First-principles data

According to r2SCAN, the (1 0 0) monoclinic GeSiS$_{3}$ surface [P2$_{1}$/c] has an E$_{vac}$ − E$_{VBM}$ of 6.2 eV.
According to r2SCAN, the (3-2-12) surface of Sr3SnN3 [R-3] has an E$_{vac}$ − E$_{VBM}$ of 2.7 eV.
At the r2SCAN level, the (100) surface of Hg4BeSe5 [I-4] shows an E$_{vac}$ − E$_{VBM}$ of 5.5 eV.
At the r2SCAN+rVV10 level, the (0001) 2H-MoTe$_{2}$ surface shows an E$_{vac}$ − E$_{VBM}$ of 5.0 eV. Measurements on it find an ionisation energy of 4.9 eV ((0001) face, photoemission).
According to r2SCAN, the (3 1 0) monoclinic K$_{3}$NaCr$_{2}$O$_{8}$ surface (no spin) has an E$_{vac}$ − E$_{VBM}$ of 6.7 eV.
According to r2SCAN, the (01-1) surface of AlVO4 [P-1] has an E$_{vac}$ − E$_{VBM}$ of 7.2 eV.
At the r2SCAN level, the (0001) surface of BaZrTeO6 [P-31c] shows an E$_{vac}$ − E$_{VBM}$ of 4.8 eV.
At the r2SCAN level, the (21-31) surface of In3GaO6 [R-3] shows an E$_{vac}$ − E$_{VBM}$ of 6.2 eV.
According to r2SCAN, the (1 1 1) cubic Rb$_{2}$Te surface has an E$_{vac}$ − E$_{VBM}$ of 3.3 eV. As measured, Rb2Te (phase not stated) has an ionisation energy of 3.7 eV (photoemission threshold).
According to r2SCAN+rVV10, the (10-12) surface of CdSe [P6222] has an E$_{vac}$ − E$_{VBM}$ of 6.0 eV. Measurements on CdSe (P63mc) find an ionisation energy of 6.6 eV (photoemission threshold).
According to r2SCAN, the (1 0 0) monoclinic Sr$_{2}$Ru$_{3}$O$_{8}$ surface [C2/m] has an E$_{vac}$ − E$_{VBM}$ of 1.7 eV.
At the r2SCAN+rVV10 level, the (1 0 0) monoclinic C$_{6}$O$_{2}$N$_{4}$F$_{6}$ surface [P2$_{1}$/c] shows an E$_{vac}$ − E$_{VBM}$ of 8.1 eV.
At the r2SCAN level, the (0 1 0) monoclinic Sr$_{2}$TaN$_{3}$ surface [C2/c] shows an E$_{vac}$ − E$_{VBM}$ of 2.5 eV.
According to r2SCAN, the (10-14) surface of BaCd(CO3)2 [R-3] has an E$_{vac}$ − E$_{VBM}$ of 5.9 eV.
At the r2SCAN+rVV10 level, the (0001) rhombohedral Y$_{6}$WO$_{12}$ surface [R$\bar{3}$] shows an E$_{vac}$ − E$_{VBM}$ of 6.2 eV.
At the r2SCAN+rVV10 level, the (1 2 0) tetragonal HgCd$_{4}$Te$_{5}$ surface [I$\bar{4}$] shows an E$_{vac}$ − E$_{VBM}$ of 5.4 eV.